Sr2HfTiO6 (space group Amm2), +0.75% biaxial strain in the (001) plane by DFT (r2SCAN) -> electron band mass 1.97 m0
Cu by DFT (PBE) -> DOS within ~0.2 eV of E_F 0.304 states/eV per atom, mean Fermi speed 10.89 10⁵ m/s, VRH shear modulus G 50.67 GPa, Young's modulus (Voigt–Reuss–Hill average) 135.6 GPa, elastic tensor component C11 174.4 GPa, elastic tensor component C12 122.2 GPa; vs observed: shear modulus = 48 GPa (polycrystal, 293 K), Young's modulus = 117 GPa (bulk material), C11 = 168.4 GPa (single crystal, 300 K), C12 = 121.4 GPa (fcc)
tetragonal PbZnS2 (space group No. 140) by PET-MAD-S 1.6 (machine-learned potential) -> min. optical phonon freq. at Γ (imag. as negative) -58.28 cm^-1
pyrochlore Hg2Ta2O7 by MACE-MPA-0 (machine-learned potential) -> longitudinal wave speed c_L in a polycrystal 4.974 km/s, v_t (polycrystal) 2.630 km/s, Debye temperature from elastic constants 366.9 K
monoclinic Ag3Zn3SnGe (space group No. 6) by DFT (PBEsol) -> formation energy from the elements 0.07 eV per atom
rhombohedral InGaZnO4 (space group No. 160), uniaxially strained by -4.5% along [0001] by MACE-MPA-0 (machine-learned potential) -> volume 12.0 Å³/atom
hexagonal SnO2 (space group No. 194) by SevenNet-l3i5 (machine-learned potential) -> volume 29.8 Å³/atom; vs observed: SnO2 (P42/mnm): volume = 11.91 Å³/atom (diffraction)
monoclinic ordered Sn0.25Ge0.25Si0.5O2 (space group No. 6), under uniaxial strain of +2.4% in the [001] direction, other dimensions fixed by MACE-MPA-0 (machine-learned potential) -> strain energy 5.429 meV per atom, uniaxial tensile stress (negative in compression) 7.406 GPa